Simulation summary

BiCl12Cs4Sb (P4/mmm) / r2SCAN+rVV10 / V/N: 31.0 Å3/atom
LiSi3Sr2 (Fmmm) / PBE / V/N: 24.0 Å3/atom
vanadium borate (P-1) / PBE / V/N: 8.3 Å3/atom; vs experiment: VBO3 (R-3c): volume 8.64 Å³/atom (diffraction)
Bi2EuMg5Sb2 (P-3m1) / r²SCAN / V/N: 28.7 Å3/atom
Mg4MnO5 (I4/m) / r2SCAN+U / V/N: 9.7 Å3/atom
CsKSe (F-43m) / r2SCAN+rVV10 / V/N: 43.6 Å3/atom
BiB2AsO6 (P21) / HSE06 / V/N: 23.9 Å3/atom
RaBa2Th3O9 (P-3m1) / HSE06 / V/N: 19.1 Å3/atom
Fe2RbTe3 (Cmcm) / r2SCAN+rVV10 / V/N: 31.4 Å3/atom
B4Bi3Hf4 (P-3m1) / r2SCAN+rVV10 / V/N: 17.1 Å3/atom
Rh2Ga (P-62m) / PBE / V/N: 14.7 Å3/atom
Mg2SCl2 (P-3m1) / r2SCAN+rVV10 / V/N: 20.3 Å3/atom